BrIIn₂ (C2/m) by PET-OMAD-S+D3(BJ) (machine-learned potential) => volume 35.8 Å³ per atom
MnS (P4₂/mnm) by GGA-PBEsol => volume 19.7 Å³ per atom; vs lab value: MnS (F-43m): volume = 21.95 Å³/atom (diffraction)
CaF₆Tc (Fm-3m) by PET-MAD-S 1.6 (machine-learned potential) => volume 18.3 Å³ per atom
fluorite-type NiSi₂, +1.5% equibiaxial strain in (001) by r²SCAN => volume 13.1 Å³ per atom; vs lab value: unstrained NiSi2 (Fm-3m): volume = 13.17 Å³/atom (diffraction)